## trigonal Ca$_{2}$PbI$_{6}$ (P-31m, No. 162)
r²SCAN+rVV10 results
net magnetic moment: 0.00 μB per atom

## L21 Ru$_{2}$TaGa
DFT-PBEsol results
volume: 14.4 Å³ per atom

## orthorhombic Cl$_6$Cu$_2$HoLi (No. 31)
DFT-r2SCAN results
static dielectric constant: 6.2

## CaC2-type YC$_{2}$, compare: mixture
PBEsol against the same mixture results
energy in PBEsol above the mixture of its competing phases: 72 meV per atom

## BaCdSi (P63/mmc)
DFT-r2SCAN results
volume: 29.9 Å³ per atom

## rhombohedral Mg$_{3}$(BO$_{3}$)$_{2}$ (R-3c, No. 167)
r²SCAN+rVV10 results
volume: 9.1 Å³ per atom
lab value: Mg3(BO3)2 (Pnnm): volume 9.29 Å³/atom (diffraction)

## Mg3B2C4N4 (C2/m)
r²SCAN, of the electrons alone, at long wavelengths results
birefringence: 0.876
refractive index: 2.451

## tetragonal SrTa$_{2}$Cl$_{12}$ (P-4, No. 81)
DFT-HSE06 results
calculated band gap: 4.06 eV